Crystal, Symmetry, System, Functional, Remark, Result, experiment
SnMo3Ti3Ge, R3, -, DFT-r2SCAN, -, electronic DOS in a window of about ±0.2 eV centered on the Fermi energy 0.999 states/eV per atom, -
B2 AlPd, -, -, DFT-r2SCAN, -, electronic DOS in a window of about ±0.2 eV centered on the Fermi energy 0.298 states/eV per atom; ⟨vF⟩ 10.49 10⁵ m/s, -
Cr3Si-type PtV3, -, "(001) biaxial strain, ε = +2.4%", DFT-HSE06, -, "electronic DOS in a window of about ±0.2 eV centered on the Fermi energy 0.918 states/eV per atom; strain energy per atom 23.92 meV per atom; average in-plane normal stress (+ tensile, − compressive) 11.51 GPa", -
YScGa, P4/nmm, -, DFT (LDA), -, electronic DOS in a window of about ±0.2 eV centered on the Fermi energy 1.572 states/eV per atom, -
AlGa3N3As, Cm, -, DFT-PBEsol, -, electronic DOS in a window of about ±0.2 eV centered on the Fermi energy 0.061 states/eV per atom, -
Ga2PN, P4/mmm, "(001) biaxial strain, ε = +1.2%", DFT-HSE06, -, "electronic DOS in a window of about ±0.2 eV centered on the Fermi energy 0.343 states/eV per atom; ⟨vF⟩ 5.487 10⁵ m/s; strain energy per atom 3.454 meV per atom; average in-plane normal stress (+ tensile, − compressive) 3.188 GPa", -
ZnLa2Mg, Fm-3m, -, WC, -, electronic DOS in a window of about ±0.2 eV centered on the Fermi energy 0.909 states/eV per atom; ⟨vF⟩ 3.999 10⁵ m/s, -
ZnCu2Pd2, I4/mmm, at the lattice parameters of Pd2Au2Zn, DFT (LDA), -, electronic DOS in a window of about ±0.2 eV centered on the Fermi energy 0.302 states/eV per atom, -
Zr4GeSi, I422, -, r²SCAN+rVV10, -, electronic DOS in a window of about ±0.2 eV centered on the Fermi energy 0.441 states/eV per atom, -
C54 TiGe2, -, "(100) biaxial strain, ε = -1%", DFT-PBEsol, -, "electronic DOS in a window of about ±0.2 eV centered on the Fermi energy 0.345 states/eV per atom; strain energy per atom 3.000 meV per atom; average in-plane normal stress (+ tensile, − compressive) -3.267 GPa", -
MnMoN2, P63/mmc, -, optB88-vdW+SOC, not the ground state, electronic DOS in a window of about ±0.2 eV centered on the Fermi energy 0.325 states/eV per atom; largest local spin magnetic moment μ_spin 4.112 μB; largest orbital moment magnitude on any atom 0.005 μB, -
Mo2GaC MAX phase, P63/mmc, -1% uniaxial strain along [1-100], AM05, -, electronic DOS in a window of about ±0.2 eV centered on the Fermi energy 0.538 states/eV per atom; strain energy per atom 0.976 meV per atom; tension-positive uniaxial stress -2.377 GPa, -
Y3B2, R-3m, at the lattice parameters of Y3C2, HSE06+D3(BJ), -, electronic DOS in a window of about ±0.2 eV centered on the Fermi energy 0.856 states/eV per atom, -
RhNiZn2, P4/mmm, -, SOGGA, -, electronic DOS in a window of about ±0.2 eV centered on the Fermi energy 0.350 states/eV per atom; ⟨vF⟩ 5.042 10⁵ m/s, -
Ag3Au, I4/mmm, "(001) biaxial strain, ε = -3%", vdW-DF3-opt2, -, "electronic DOS in a window of about ±0.2 eV centered on the Fermi energy 0.258 states/eV per atom; ⟨vF⟩ 13.09 10⁵ m/s; strain energy per atom 11.40 meV per atom; average in-plane normal stress (+ tensile, − compressive) -3.729 GPa", -
Zn4PdCu2, I4/mmm, at the lattice parameters of Ir2PdZn4, optB86b-vdW, -, electronic DOS in a window of about ±0.2 eV centered on the Fermi energy 0.383 states/eV per atom, -
B19′ TiNi, -, applied [100]–[010] shear of +2.4%, DFT-PBEsol, doubtful: it relaxed to a cell whose proportions differ from the given one's by over 8%, electronic DOS in a window of about ±0.2 eV centered on the Fermi energy 0.695 states/eV per atom; ⟨vF⟩ 2.061 10⁵ m/s; strain energy per atom 2.232 meV per atom; shearing stress 2.225 GPa, -
GaTa6Sb, Pm-3, -, WC, -, electronic DOS in a window of about ±0.2 eV centered on the Fermi energy 1.198 states/eV per atom, -
Sb3Se2, I4/mmm, -, rVV10, -, electronic DOS in a window of about ±0.2 eV centered on the Fermi energy 0.593 states/eV per atom, -
Al5W, R32, [1-100] axis strained uniaxially by +2.4%, LDA (VWN), -, electronic DOS in a window of about ±0.2 eV centered on the Fermi energy 0.261 states/eV per atom, -
Pt4LaBa, F-43m, -, DFT-PBEsol, -, electronic DOS in a window of about ±0.2 eV centered on the Fermi energy 0.663 states/eV per atom; GH 54.55 GPa; polycrystalline Young's modulus (Hill) 145.4 GPa; elastic stiffness constant C11 205.1 GPa; elastic stiffness constant C12 114.4 GPa; elastic stiffness constant C44 61.73 GPa, -
ZrSnS2Te2, P3m1, -, rVV10, -, electronic DOS in a window of about ±0.2 eV centered on the Fermi energy 0.281 states/eV per atom, -
GaFe2, I4/mcm, -, r²SCAN+rVV10, -, electronic DOS in a window of about ±0.2 eV centered on the Fermi energy 0.373 states/eV per atom; spin polarisation near the Fermi level -43.68 %; largest local spin magnetic moment μ_spin 2.776 μB, -
SrCaSi4, P-3m1, -, DFT-HSE06, -, electronic DOS in a window of about ±0.2 eV centered on the Fermi energy 0.147 states/eV per atom, -
AlCuFe, P4/nmm, -, DFT-HSE06, -, electronic DOS in a window of about ±0.2 eV centered on the Fermi energy 0.255 states/eV per atom; spin polarisation near the Fermi level -18.08 %; largest local spin magnetic moment μ_spin 2.946 μB, -
Lu2AgC, R-3m, -, DFT-PBEsol, -, electronic DOS in a window of about ±0.2 eV centered on the Fermi energy 0.828 states/eV per atom; ⟨vF⟩ 3.368 10⁵ m/s; GH 41.55 GPa; polycrystalline Young's modulus (Hill) 107.7 GPa; elastic stiffness constant C11 155.9 GPa; elastic stiffness constant C12 43.84 GPa, -
C49 ZrSi2, -, "ε = +3% along [100], all other strain components zero", DFT-r2SCAN, -, electronic DOS in a window of about ±0.2 eV centered on the Fermi energy 0.262 states/eV per atom; strain energy per atom 11.26 meV per atom; tension-positive uniaxial stress 6.955 GPa, -
Mn3Si, Fm-3m, [001] axis strained uniaxially by -1.2%, DFT-PBEsol, doubtful, electronic DOS in a window of about ±0.2 eV centered on the Fermi energy 1.006 states/eV per atom; ⟨vF⟩ 1.789 10⁵ m/s; spin polarisation near the Fermi level 70.87 %; largest local spin magnetic moment μ_spin 2.184 μB; strain energy per atom 0.980 meV per atom; tension-positive uniaxial stress -2.342 GPa, "unstrained Mn3Si (Fm-3m): ordered moment = 0.19 μB (single crystal, for Mn, single-crystal neutron diffraction)"
PdPtFeV, I-4m2, -, PBEsol+SOC, doubtful, electronic DOS in a window of about ±0.2 eV centered on the Fermi energy 0.972 states/eV per atom; largest local spin magnetic moment μ_spin 2.589 μB; largest orbital moment magnitude on any atom 0.073 μB, -
PtNb, P4/mmm, -, DFT-PBEsol, -, electronic DOS in a window of about ±0.2 eV centered on the Fermi energy 0.586 states/eV per atom; ⟨vF⟩ 6.240 10⁵ m/s; GH 128.3 GPa; polycrystalline Young's modulus (Hill) 330.1 GPa; elastic stiffness constant C11 475.0 GPa; elastic stiffness constant C12 94.30 GPa, -
In2HfY2, Immm, -, DFT-r2SCAN, -, electronic DOS in a window of about ±0.2 eV centered on the Fermi energy 1.047 states/eV per atom; polarization-averaged intraband plasma energy 3.131 eV; (ρλ)_avg over directions 17.57 10⁻¹⁶ Ω m², -
CaRh4P3, P4/mmm, -, DFT (LDA), -, electronic DOS in a window of about ±0.2 eV centered on the Fermi energy 0.341 states/eV per atom, -